compound; symmetry; theory; mean atomic volume [Å3/atom]; experiment
KEu2Cd2Sb3; Pnma; r²SCAN+rVV10; 30; -
CeS6Sb3; P21/m, no. 11; r²SCAN+rVV10; 25; -
Mn3O5F; P2/m; r²SCAN+U; 10; -
AgBaCl6Cu2; P-1, no. 2; r²SCAN+rVV10; 24; -
MoReTi; Cmcm, no. 63; r2SCAN; 15; -
Bi2Sc3Zr; P-4m2, no. 115; r2SCAN; 24; -
GeNbRu2; I4/mmm, no. 139; r2SCAN; 15; -
orthorhombic CuGeO3; Pmma; r²SCAN+U; 12; volume 11.95 Å³/atom (diffraction)
P4SSc5; I4/m, no. 87; r2SCAN; 19; -
CaCo3Ga2; P6/mmm, no. 191; r2SCAN; 15; -
Cs2NiO12U3; R-3m, no. 166; r²SCAN+U; 17; -
AlPtRh; I4mm, no. 107; r2SCAN; 14; -
Li2AgP2O7; C2/c; r2SCAN; 13; -
Sr2ZnAl; Amm2; r2SCAN; 32; -
Ga3Ge; Pm-3m, no. 221; r2SCAN; 18; -
In4HfTe4; R-3; r²SCAN+rVV10; 31; -
CoNiScZn; F-43m, no. 216; r2SCAN; 13; -
CaRhSb2; R3m, no. 160; r²SCAN+rVV10; 24; -
CsAg2HgF8; P-1; r2SCAN; 18; -
AlB2Mn5Zr2; P4/mbm, no. 127; r2SCAN; 13; -
Mg3MnPd4; P4/mmm, no. 123; r2SCAN; 16; -
Ca6PoSe5; C2/m, no. 12; r²SCAN+rVV10; 27; -
BiCaClS2; C2/m, no. 12; r²SCAN+rVV10; 26; -
Cs3O6Sr2U; C2/m, no. 12; r²SCAN+U; 20; -
OZr2; P312, no. 149; r2SCAN; 16; -
F8Fr3Te; I-42m, no. 121; r2SCAN; 21; -
Ge4Hf3Zr2; P21/c, no. 14; r2SCAN; 19; -
CeNiScSe3; Cmcm, no. 63; r2SCAN; 21; -
MgS6Sn2Tl2; C2/m, no. 12; r²SCAN+rVV10; 25; -
Ge4Ni4Y3; Immm, no. 71; r2SCAN; 17; -
Mg3Rh4W; P4/mmm, no. 123; r2SCAN; 15; -
As2AuRb5; P63/mmc, no. 194; r²SCAN+rVV10; 37; -